C in No. 227 (+1% biaxial strain in the (110) plane) was studied in PET-OMat-S+D3(BJ) (machine-learned potential), where its cell volume per atom equals 6 Å³ per atom. In experiments on unstrained C (Fd-3m), the volume is 5.67 Å³/atom (283 K, diffraction).
Within DFT (LDA), MnSbSe2I in No. 12 (spins ferromagnetic) is found to have a cell volume per atom of 25 Å³ per atom. As measured, MnSbSe2I (C2/m) has a volume of 27.15 Å³/atom (153 K, diffraction).
ordered In0.5Al0.5N in No. 156 (-1% uniaxial strain along [0001]) was studied in WC, where its cell volume per atom equals 13 Å³ per atom.
HfPtSi2 in Pmn21 (+1.5% biaxial strain in the (100) plane) was studied in PET-OMat-S (machine-learned potential), where its cell volume per atom equals 16 Å³ per atom.
Mg2Pb in Fm-3m was studied in DFT-r2SCAN, where its cell volume per atom equals 26 Å³ per atom. Experiment gives Mg2Pb (Fm-3m) a volume of 26.62 Å³/atom (diffraction).
Within revPBE, CdMg2Ge3O6 in No. 8 is found to have a cell volume per atom of 16 Å³ per atom.
Cr4ZnCuO8 in No. 119 (+2.4% biaxial strain in the (100) plane) was studied in DFT-PBEsol, where its cell volume per atom equals 10 Å³ per atom.
Within DFT-PBEsol, Pd2Si in No. 58 is found to have a cell volume per atom of 14 Å³ per atom. In experiments on Pd2Si (P-62m), the volume is 13.94 Å³/atom (diffraction).
Within PET-MAD-S 1.6 (machine-learned potential), ordered Ga0.25Al0.75N in No. 8 (+0.5% biaxial strain in the (001) plane) is found to have a cell volume per atom of 11 Å³ per atom.
Within SevenNet-0+D3(BJ) (machine-learned potential), GaSBr in Pmmn (-2.4% uniaxial strain along [010]) is found to have a cell volume per atom of 23 Å³ per atom.
Within PET-MAD-S 1.6+D3(BJ) (machine-learned potential), zinc blende GaN is found to have a cell volume per atom of 11 Å³ per atom. Measurements on GaN (P63mc) find a volume of 11.52 Å³/atom (diffraction).
Within DFT-PBE, ordered Zr0.5Ti0.5Si in No. 31 (-1.6% biaxial strain in the (001) plane) is found to have a cell volume per atom of 16 Å³ per atom.
Within CHGNet 0.3.0+D3(BJ) (machine-learned potential), Bi2Te3 in R-3m (+1% biaxial strain in the (0001) plane) is found to have a cell volume per atom of 34 Å³ per atom. Experiment gives unstrained Bi2Te3 (R-3m) a volume of 33.87 Å³/atom (diffraction).
RuSnBa2O6 in No. 225 was studied in SevenNet-l3i5 (machine-learned potential), where its cell volume per atom equals 14 Å³ per atom.
CuCeSiH in No. 164 was studied in SevenNet-l3i5+D3(BJ) (machine-learned potential), where its cell volume per atom equals 15 Å³ per atom.
Bi3Pt2Sb in No. 4 was studied in DFT-PBEsol, where its cell volume per atom equals 25 Å³ per atom.
Within rigid-ion Morse (force field), ordered Sn0.5Ge0.5O2 in No. 150 (at 0.5 GPa) is found to have a cell volume per atom of 23 Å³ per atom.
cubic TlI was studied in DFT-PBE, where its cell volume per atom equals 39 Å³ per atom. When it is measured, the volume is 36.99 Å³/atom (diffraction).
CdZn5S6 in P3m1 was studied in DFT-r2SCAN, where its cell volume per atom equals 20 Å³ per atom.
Within DFT-PBEsol, SnO2 in P3121 is found to have a cell volume per atom of 16 Å³ per atom. Experimentally, SnO2 (P42/mnm) has a volume of 11.97 Å³/atom (diffraction).
TiTaNb2N4 in P3m1 (+3% biaxial strain in the (0001) plane) was studied in DFT-r2SCAN, where its cell volume per atom equals 11 Å³ per atom.
Fe2P in No. 225 was studied in SevenNet-l3i5 (machine-learned potential), where its cell volume per atom equals 12 Å³ per atom. Experiment gives Fe2P (P-62m) a volume of 11.46 Å³/atom (diffraction).
Within DFT-PBEsol, Ga2CuLiS4 in No. 39 is found to have a cell volume per atom of 19 Å³ per atom.
TiSc2BaO6 in No. 155 (at 5 GPa) was studied in MACE-MPA-0 (machine-learned potential), where its cell volume per atom equals 13 Å³ per atom.
Within MACE-MPA-0 (machine-learned potential), Ca2SnSb in Amm2 (+1.6% biaxial strain in the (010) plane) is found to have a cell volume per atom of 31 Å³ per atom.
NbTaTiC3 in No. 107 (+1.6% biaxial strain in the (001) plane) was studied in DFT (LDA), where its cell volume per atom equals 11 Å³ per atom.
Within TPSS, SnLi2N2 in No. 164 (+1.5% uniaxial strain along [0001]) is found to have a cell volume per atom of 10 Å³ per atom.
rammelsbergite (NiAs2) in No. 58 (+2.4% uniaxial strain along [010]) was studied in PET-OMat-S (machine-learned potential), where its cell volume per atom equals 17 Å³ per atom. Measurements on unstrained NiAs2 (Pnnm) find a volume of 16.29 Å³/atom (diffraction).
CdSnMgO3 in Pmm2 (at 12 GPa) was studied in DFT-PBEsol, where its cell volume per atom equals 12 Å³ per atom.
ordered Hf0.5Ti0.5NbN2 in No. 10 (+0.75% biaxial strain in the (001) plane) was studied in DFT-PBEsol, where its cell volume per atom equals 11 Å³ per atom.
AgTa in No. 65 was studied in DFT-PBE, where its cell volume per atom equals 18 Å³ per atom.
ordered ZnS0.5Se0.5 in No. 115 was studied in Stillinger-Weber (force field), where its cell volume per atom equals 21 Å³ per atom.